{"compound": "In₂AlP₃", "space_group": "P3m1, #156", "method": "PET-OMAD-S (machine-learned potential)", "single-crystal elastic constant C44 [GPa]": 28.94, "VRH Poisson's ratio": 0.296, "estimated Vickers hardness (empirical correlation) [GPa]": 5.003, "polycrystalline longitudinal sound velocity [km s⁻¹]": 5.293, "transverse sound velocity vt of the polycrystalline aggregate [km s⁻¹]": 2.847, "elastic-constant Debye temperature TD [K]": 329.6}
{"compound": "CaMn2As2", "space_group": "P-3m1", "system": "-1% biaxial strain in the (0001) plane", "method": "PBE", "remark": "doubtful", "N(E) within ~0.2 eV of EF [states/eV per atom]": 0.301}
{"compound": "NaNbS₂", "space_group": "P6₃/mmc, #194", "system": "+3% biaxial strain in the (10-10) plane", "method": "GW (G0W0 from PBEsol)", "calculated lowest direct band-gap energy E_dir [eV]": 1.522}
{"compound": "ZnAl6SiN8", "space_group": "Pm", "method": "WC", "ΔEf [eV/atom]": -1.5}
{"compound": "Ag₅CuSn₂", "space_group": "Pm, #6", "system": "+1% biaxial strain in the (001) plane", "method": "PET-OMat-S (machine-learned potential)", "atomic volume [Å³ per atom]": 19}
{"compound": "NbP", "space_group": "I4₁md, #109", "method": "r2SCAN", "single-crystal elastic constant C44 [GPa]": 96.90, "VRH Poisson's ratio": 0.266, "polycrystalline longitudinal sound velocity [km s⁻¹]": 7.276, "transverse sound velocity vt of the polycrystalline aggregate [km s⁻¹]": 4.106, "elastic-constant Debye temperature TD [K]": 538.4, "lab value": "C44 109 GPa (tetragonal non-centrosymmetric, single crystal, 77 K, ultrasound pulse-echo)"}
{"compound": "MnNi₇O₁₂", "space_group": "Im3̄, #204", "method": "PBE+U", "lattice constant a [angstrom]": 7.261}
{"compound": "GeSi₃", "space_group": "P3m1, #156", "system": "+1.6% uniaxial strain along [0001], other dimensions held", "method": "MACE-MPA-0 (machine-learned potential)", "frequency of the lowest Γ-point optical mode (negative values denote imaginary frequencies) [cm^-1]": 117.1}
{"compound": "Fe3Ni", "space_group": "Pm-3m", "system": "on the lattice of Fe3Pt", "method": "SevenNet-0 (machine-learned potential)", "single-crystal elastic constant C11 [GPa]": 88.44, "single-crystal elastic constant C12 [GPa]": 88.87, "single-crystal elastic constant C44 [GPa]": 37.11}
{"compound": "perovskite BaZrS3", "space_group": "Pnma", "system": "+3% biaxial strain in the (100) plane, other dimensions held", "method": "HSE06@PBE", "calculated Eg [eV]": 1.8, "lab value": "unstrained BaZrS3 (distorted perovskite, Pnma): band gap 1.81 eV (ceramic, 300 K, photoluminescence)"}
{"compound": "Pb2HfNbO6", "space_group": "P4/mmm", "system": "+1.5% biaxial strain in the (100) plane", "method": "PBE", "strain energy per atom [meV atom⁻¹]": 6.457, "mean in-plane stress σ∥ (positive = tensile) [GPa]": 4.750}
{"compound": "YSc₂InN₄", "space_group": "I4/mmm, #139", "method": "r²SCAN+D3(BJ)", "remark": "doubtful", "ε∞ (isotropic average)": 8.752, "directionally averaged long-wavelength refractive index": 2.958}
{"compound": "anatase TiO₂", "system": "+2.4% biaxial strain in the (001) plane", "method": "PBE", "remark": "without LO-TO splitting", "highest Γ-point phonon frequency [cm^-1]": 551, "lab value": "unstrained TiO2 (anatase, I41/amd): highest zone-centre phonon 639 cm⁻¹ (powder, Raman)"}
{"compound": "LiInO₂", "space_group": "I4₁/amd, #141", "system": "+3.6% biaxial strain in the (001) plane, other dimensions held", "method": "PBEsol", "strain energy per atom [meV atom⁻¹]": 24.42, "mean in-plane stress σ∥ (positive = tensile) [GPa]": 9.376}
{"compound": "CsTe2O6", "space_group": "R-3m", "method": "PBEsol", "lattice constant a [angstrom]": 7.344, "lattice parameter c [angstrom]": 18.32, "D_calc [g/cm³]": 5.635, "mean nearest-neighbour (NN) spacing [angstrom]": 2.088, "shortest O–neighbor distance in the first coordination shell [angstrom]": 1.923, "maximum first-shell O–neighbour separation r_max [angstrom]": 2.086, "lab value": "a = 7.269, c = 18.303 Å (110 K, diffraction)"}
{"compound": "In3AlSb4", "space_group": "Cm", "system": "+3% biaxial strain in the (010) plane", "method": "PBEsol", "strain energy per atom [meV atom⁻¹]": 15.24, "mean in-plane stress σ∥ (positive = tensile) [GPa]": 2.440}